{"compound": "TeSePtS₆", "space_group": "Cm, #8", "method": "rVV10", "formation energy [eV/atom]": -0.10}
{"compound": "BaCu₂Ni", "space_group": "R3m, #160", "method": "DFT-HSE06", "formation energy [eV/atom]": 0.01}
{"compound": "Bi₂TlO₄F", "space_group": "C2/m, #12", "method": "B3PW91", "calculated VBM–CBM gap [eV]": 3.01}
{"compound": "B2 MnPd", "space_group": "Pm-3m", "system": "-1% biaxial strain in the (110) plane", "method": "r2SCAN+rVV10", "remark": "not the ground state", "density of states within about 0.2 eV of the Fermi energy [states/eV per atom]": 0.491, "near-EF spin polarization [%]": -44.16, "highest spin moment of any atom [Bohr magnetons]": 4.221, "measured": "unstrained MnPd (P4/mmm): ordered moment 4.4 μB (for Mn, neutron diffraction)"}
{"compound": "TaW", "space_group": "Cmm2, #35", "method": "DFT-PBEsol", "volume [Å³ per atom]": 16.5}
{"compound": "SrRhP", "space_group": "P6̄m2, #187", "method": "HISS", "density of states within about 0.2 eV of the Fermi energy [states/eV per atom]": 0.653}
{"compound": "TaPt2SSe5", "space_group": "P3m1", "method": "HSE06+D3(BJ)", "density of states within about 0.2 eV of the Fermi energy [states/eV per atom]": 0.221}
{"compound": "La₄PAsBiSb", "space_group": "P2/m, #10", "method": "MACE-MPA-0 (machine-learned potential)", "formation energy [eV/atom]": -1.36}
{"compound": "RbI", "space_group": "P63/mmc", "method": "DFT-PBEsol", "polycrystalline shear wave velocity [km/s]": 1.158, "θD from elastic constants [K]": 105.5, "measured": "RbI (Fm-3m): transverse speed of sound 1.198 km/s (298 K), Debye temperature 103 K (from elastic constants)"}
{"compound": "IrCu₅", "space_group": "R32, #155", "method": "DFT (LDA)", "remark": "doubtful: it includes the strain energy of another functional's geometry", "formation energy [eV/atom]": 0.10}
{"compound": "Rh₄NiAu", "space_group": "P4/mmm, #123", "method": "DFT-HSE06", "lowest q = 0 optical phonon frequency ν_opt (minus sign if imaginary) [1/cm]": 76.45}
{"compound": "LaGaOSe₂", "space_group": "Aem2, #39", "method": "DFT-PBEsol", "remark": "without LO-TO splitting", "maximum zone-center phonon frequency (no LO-TO splitting) [1/cm]": 457}